Computed values

According to r2SCAN+rVV10, Rh2 S3 Sn3 [R-3] has a bulk modulus of 108 GPa.

According to r2SCAN, In19 Pt8 Sc3 [P6$_{3}$/mmc] has an E$_{f}$ of -0.56 eV per atom.

According to r2SCAN+U, Ag1 O12 Pb2 V3 Zn2 [I4$_{1}$/acd] has a V/N of 12.9 Å³/atom.

According to r2SCAN+rVV10, Br6 Cs1 Ge2 In1 [R3] has a theoretical VBM–CBM gap of 1.18 eV.

At the r2SCAN level, a (112)-oriented surface of Al1 In1 Li2 [Pmma] shows a WF of 4.04 eV.

At the r2SCAN level, the (110) surface of ThZr5Ge2O16 [P-42m] shows a surface energy of 1.65 J/m2.

At the r2SCAN level, Ir2Si [Fm-3m] shows a density ρ of 15.52 g/cm3, a decomposition energy ΔE$_{d}$ (compound minus competing phases) of 31 meV/atom, an energy of cohesion of 6.84 eV per atom and a DOS at the Fermi level of 0.78 per eV per atom. Experiment gives Ir2Si (Pnma) a density of 17.066 g/cm³ (X-ray).

According to r2SCAN, a (110)-oriented surface of Al3 Ge2 Os2 Tc1 [P4/mmm] has a surface energy of 1.92 J/m2.

According to HSE06, with r2SCAN's spin-orbit correction, S1 Se3 Zn4 [P-43m] (wavelength: 405, thickness: 500, diameter: 20, bias: 1.2, gap: HSE06, bands: semilocal) has a theoretical band gap energy E$_{g}$ of the photodiode material of 2.54 eV.

According to r2SCAN, alpha-PbO2-type SnO2 [Pbcn] has a theoretical E$_{P}$ at the smallest direct gap of 0.65 eV.

At the r2SCAN level, As7 Ge8 Hf1 Se1 Ta7 [P4mm] shows a V/N of 17.2 Å³/atom.

At the r2SCAN level, Hg (mercury) [Immm] shows a V/N of 26.3 Å³/atom. Experimentally, Hg (P21/c) has a volume of 45.13 Å³/atom (diffraction).